| Formula | Space group | Case | Method | Computed minimum direct band gap [eV] | experimental value |
|---|---|---|---|---|---|
| K2SnBr6 (potassium hexabromostannate(IV)) | P4/mnc | - | HSE06@PBE | 2.639 | - |
| Al1 Ga3 N4 | Cm | - | HSE06@PBE | 3.932 | Al1 Ga3 N4 (alloy, P63mc): band gap 3.95 eV (film, 106 nm, 300 K, spectroscopic ellipsometry) |
| Ba2InNbO6 (barium indium niobate) | P4/mmm | (001) biaxial strain, ε = +3% | HSE03 | 2.389 | - |
| rock-salt potassium bromide | Fm-3m | - | B3PW91 | 6.188 | band gap 7.4 eV |
| wurtzite GaN | P63mc | +3.6% biaxial strain in the (0001) plane | HSE06@PBE | 2.383 | unstrained GaN (wurtzite, P63mc): band gap 3.4 eV (optical) |
| Mo1 Te4 W1 | P-3m1 | uniaxially strained by -2% along [0001] | HSE06@PBE | 1.417 | - |
| GeS (germanium(II) sulfide) | - | two-dimensional (2D) nanosheet | HSE06@PBE | 2.057 | - |
| In1 O3 Sc1 | R3c | - | PBE | 2.764 | - |